Within PET-OMAD-S+D3(BJ) (machine-learned potential), CdZnGe4O10 [Amm2] (-1.6% biaxial strain in the (001) plane) (remark: doubtful: it relaxed to a cell whose proportions differ from the given one's by over 8%) is found to have a volume of 11.0 Å³/atom. orthorhombic Bi1 O6 Pb2 Ta1 [Pmm2] was studied in rev-vdW-DF2, where its volume equals 17.0 Å³/atom. rhombohedral N5 Nb1 Ti4 [R-3m] (+1.6% uniaxial strain along [0001]) was studied in r²SCAN, where its volume equals 9.8 Å³/atom. Zn2Hg2S3Se [Pmm2] was studied in GGA-PBE, where its volume equals 24.2 Å³/atom. rhombohedral ordered ZnS0.6Te0.4 [R3m] was studied in GGA-PBE, where its volume equals 23.8 Å³/atom. Mo3CrN4 [C2/m] (at 10 GPa) was studied in SevenNet-l3i5 (machine-learned potential), where its volume equals 9.6 Å³/atom. pyrite-type PtBi2 [Pa-3] was studied in GGA-PBE, where its volume equals 26.6 Å³/atom. In experiments on it, the volume is 25.08 Å³/atom (diffraction). B2 ruthenium monoaluminide [Pm-3m] was studied in r²SCAN, where its volume equals 13.3 Å³/atom. In the lab, it shows a volume of 13.39 Å³/atom (diffraction). monoclinic Hf1 Nb1 Si4 Zr2 [Pm] was studied in SCAN, where its volume equals 16.8 Å³/atom. monoclinic ordered PtSi0.25Ge0.75 [Pm] was studied in GGA-PBEsol, where its volume equals 15.9 Å³/atom. Within optB88-vdW, rhombohedral Mo2 Ru3 [R-3m] (-2% biaxial strain in the (10-10) plane) is found to have a volume of 14.5 Å³/atom. Within rigid-ion Morse (force field), Ba3SnTi2O9 [P4/mmm] (-1.6% uniaxial strain along [001]) is found to have a volume of 13.2 Å³/atom. hexagonal Al2 Ga1 N3 [P63mc] was studied in MACE-MPA-0+D3(BJ) (machine-learned potential), where its volume equals 10.8 Å³/atom. Within GGA-PBEsol, monoclinic Mo1 N4 Zn3 [P21] is found to have a volume of 12.3 Å³/atom. When Mo1 N4 Zn3 (Pmn21) is measured, the volume is 12.33 Å³/atom (295 K, diffraction). tetragonal Mg1 Pb1 S1 Se1 [P4/mmm] was studied in GGA-PBEsol, where its volume equals 23.8 Å³/atom. Within MACE-MPA-0 (machine-learned potential), Sn2Ge2SeS2Te [Pm] (Pm order with 67% unlike pairs) is found to have a volume of 26.9 Å³/atom. hexagonal boron monoarsenide (BAs) [P63/mmc] (+1% biaxial strain in the (0001) plane) was studied in GFN1-xTB (tight binding), where its volume equals 17.4 Å³/atom. When unstrained BAs (F-43m) is measured, the volume is 13.63 Å³/atom (diffraction). hexagonal hafnium(III) nitride (HfN) [P63/mmc] was studied in r²SCAN, where its volume equals 11.5 Å³/atom. In the lab, HfN (Fm-3m) shows a volume of 11.53 Å³/atom (diffraction). Within GFN1-xTB (tight binding), orthorhombic Al3 As2 In1 P2 [Pmm2] (at 0.5 GPa) is found to have a volume of 22.5 Å³/atom. Within GGA-PBEsol, tetragonal C1 N1 Zr2 [P4/mmm] (-1.5% uniaxial strain along [001]) is found to have a volume of 12.2 Å³/atom. zinc-blende boron monophosphide (+1.5% biaxial strain in the (001) plane) was studied in PET-OMat-S (machine-learned potential), where its volume equals 12.0 Å³/atom. In the lab, unstrained BP (F-43m) shows a volume of 11.77 Å³/atom (diffraction). Pb3S2Se [P-3m1] (+1.6% biaxial strain in the (0001) plane) was studied in LDA, where its volume equals 26.2 Å³/atom. WCrB8 [C2/m] was studied in GGA-PBEsol, where its volume equals 7.9 Å³/atom. Within SevenNet-0 (machine-learned potential), orthorhombic Co1 Fe2 Ni2 Pt3 [Pmm2] is found to have a volume of 13.0 Å³/atom. Within bond-order (force field), monoclinic ordered CdTe0.5Se0.5 [Cm] (-3% uniaxial strain along [010]) is found to have a volume of 30.3 Å³/atom. Cs4ZnCl6 [Im-3m] (at 1.5 GPa) was studied in GGA-PBEsol, where its volume equals 36.3 Å³/atom. Within SevenNet-0+D3(BJ) (machine-learned potential), trigonal Cu2 Ga1 O4 Sc1 [P-3m1] is found to have a volume of 11.9 Å³/atom. orthorhombic Ca1 Mg1 O6 Ti2 [Imm2] was studied in SevenNet-0 (machine-learned potential), where its volume equals 11.0 Å³/atom. monoclinic Al2 Ga2 O8 Sn1 [C2/m] (+2% biaxial strain in the (100) plane) was studied in PET-OMat-S (machine-learned potential), where its volume equals 11.8 Å³/atom. L10 CoPt was studied in EAM (force field), where its volume equals 12.9 Å³/atom. In the lab, it shows a volume of 13.34 Å³/atom (diffraction). trigonal lanthanum lutetium oxide (LaLuO3) [P3m1] was studied in RPBE, where its volume equals 15.4 Å³/atom. Within GGA-PBEsol, tetragonal Cu1 Ga5 Se8 [P-42m] (-1.2% uniaxial strain along [110]) is found to have a volume of 23.3 Å³/atom.